Computed values

According to DFT-PBEsol, AuCu2 (I4/mmm) (-1% [110] uniaxial strain) has a mean transverse strain of 0.353 %.
At the DFT (LDA) level, 1T-hafnium diselenide shows a lowest optical phonon at the zone centre (negative if imaginary) of 103.5 cm⁻¹.
At the DFT-HSE06 level, Pb2CuTeO6 (I4/m) shows a calculated band gap of 2.44 eV.
According to DFT-PBE, WMoAl10 (P312) (-1% uniaxial strain along [1-100]) has a mean transverse strain of 0.202 %.
According to DFT-PBE, half-Heusler LiMgAs (+1.5% [001] uniaxial strain) has a volume of 20.1 Å³ per atom.
According to PBE+D3(BJ), As2Se3 (arsenic triselenide) (C2/m) has a shortest distance from Se to its first shell of neighbours of 2.465 Å and a longest distance from Se to its first shell of neighbours of 2.981 Å.
At the PET-MAD-S 1.6 (machine-learned potential) level, SnTe2 (Fd-3m) (+1.5% biaxial strain in the (001) plane) shows a volume of 34.1 Å³ per atom.
At the DFT-HSE06 level, a two-dimensional (2D) nanosheet of Sn3Se5S (in-plane strain: -1%, biaxial) (remark: doubtful: the step to a band edge, which was taken from another method's bands, may not hold here) shows a calculated band gap of 1.55 eV.
According to r2SCAN+rVV10, W2MoN3 (P3m1) ((0001) in-plane biaxial strain of +1%) has a density of states within about 0.4 eV of the Fermi level of 0.680 states/eV per atom.
According to r2SCAN+rVV10, HfSi2N4 (R3m) has a calculated band gap of 2.75 eV.
According to DFT-PBE, α-quartz SiO2 (P3121) (+0.75% biaxial strain in the (0001) plane) has a lattice constant a of 5.060 Å, a lattice constant c of 5.508 Å, a density of 2.450 g/cm³, a mean distance to the nearest neighbour of 1.636 Å, a shortest distance from O to its first shell of neighbours of 1.636 Å and a longest distance from O to its first shell of neighbours of 1.639 Å. Experimentally, unstrained SiO2 (α-quartz (low quartz), P3121) has a density of 2.65 g/cm³. Experimentally, unstrained SiO2 (α-quartz, P3121) has a = 4.913, c = 5.405 Å.
At the DFT-PBEsol level, Ni2AgInSb (P3m1) shows a formation energy of -0.15 eV per atom.
At the DFT-PBE level, GaAlN2 (Cm) ((001) in-plane biaxial strain of -1.2%) shows a mean electron effective mass of 0.24 electron masses.
According to PBE0, CoCl3 (P3212) has a calculated smallest direct gap of 3.955 eV.
At the PET-OMat-S (machine-learned potential) level, Nb2O5 (P2/m) (-3% uniaxial strain along [010]) shows a volume of 14.1 Å³ per atom. Experimentally, unstrained Nb2O5 (C2/c) has a volume of 11.91 Å³/atom (diffraction).
According to DFT-PBEsol, PbZnSeTe (R3m) (at the lattice parameters of CaZnSeTe) has a mean distance to the nearest neighbour of 2.804 Å and a mean distance from the Pb site to its 6 nearest neighbours of 3.069 Å.
According to AM05, Ru2NF2Cl (Pmmm) has a density of states within about 0.2 eV of the Fermi level of 0.541 states/eV per atom.
According to GLLB-SC, a two-dimensional (2D) nanosheet of WMoSe4 (in-plane uniaxial ε = +0.75%, ⊥ shortest lattice translation) has a calculated smallest direct gap of 2.119 eV.
According to SevenNet-0 (machine-learned potential), Bi2RuFeO6 (R3) has a volume of 13.2 Å³ per atom.
At the DFT-PBE level, trirutile magnesium tantalate (-1.6% [001] uniaxial strain) shows a calculated band gap of 2.86 eV. Measurements on MgTa2O6 (P42/mnm) find an optical gap of 4.28 eV (at an unstated temperature, from the absorption edge in transmission, on a single crystal).
At the DFT (LDA) level, AgZn (P4/mmm) shows a bulk modulus of 132 GPa.
According to HSE06@PBE, a two-dimensional (2D) nanosheet of SnSe2 (tin diselenide) (in-plane uniaxial ε = +2.4%, ⊥ shortest lattice translation) has an ionization potential of 6.51 eV.
According to DFT (LDA), CuO2 (copper peroxide) (Cmcm) (pressurized to 10 GPa) has a density of states within about 0.2 eV of the Fermi level of 0.786 states/eV per atom.
At the DFT-PBEsol level, Ti2IrPdSi4 (Pm) shows a calculated band gap of 0.00 eV.